Computed values

We ran DFT (PBEsol) on VTa2HfO8 in C222 and found that its volume per atom is 13 A^3/atom. We ran rev-vdW-DF2 on Re3NbS2Se6 in P-6m2 and found that its volume per atom is 20 A^3/atom. We ran DFT (PBEsol) on Ta3V3N10 in Amm2 and found that its volume per atom is 12 A^3/atom. When Zr2Nb2CN3 in R-3m is calculated with DFT (r2SCAN), the volume per atom is 12 A^3/atom. We ran DFT (r2SCAN) on Pt5Mo3 in P4/mmm and found that its volume per atom is 15 A^3/atom. When Bi3Au3Te5Se in Cm is calculated with DFT (PBEsol) (remark: doubtful: the cells may differ in a second way, such as a distortion that only some of them made, so their differences needn't come from the stated change), the volume per atom is 29 A^3/atom. When C16H10HgN4S4 in C2 (under an applied pressure of 2 GPa) is calculated with r2SCAN+D4, the volume per atom is 11 A^3/atom. Measurements on C16H10HgN4S4 (C2) at ambient pressure find a volume of 12.51 Å³/atom (105 K, diffraction). We ran SCAN+rVV10 on In5SbS9 in P31m and found that its volume per atom is 23 A^3/atom. We ran PET-OMat-S (machine-learned potential) on Au3Ge in I4/mmm and found that its volume per atom is 18 A^3/atom. We ran DFT (r2SCAN) on Ba4P2S in Fd-3m and found that its volume per atom is 42 A^3/atom. We ran rev-vdW-DF2 on SnWS2Se2 in R3m (under an applied pressure of 3 GPa) and found that its volume per atom is 20 A^3/atom. We ran r2SCAN+rVV10 on Hf3Fe4Al in R-3m and found that its volume per atom is 14 A^3/atom. We ran CHGNet 0.3.0 (machine-learned potential) on La4As2SSe2 in C2/m (ε_[010] = -1%, uniaxial) and found that its volume per atom is 30 A^3/atom. When Sn2Y in Cmcm (+2.4% equibiaxial strain in (001)) is calculated with PET-MAD-S 1.6 (machine-learned potential), the volume per atom is 27 A^3/atom. We ran DFT (r2SCAN) on Nb2MoCu in P4/mmm and found that its volume per atom is 16 A^3/atom. When Li2RhGa in F-43m (+2.4% biaxial strain in the (001) plane) is calculated with DFT-LDA, the volume per atom is 13 A^3/atom. In the lab, unstrained Li2RhGa (F-43m) shows a volume of 13.72 Å³/atom (diffraction).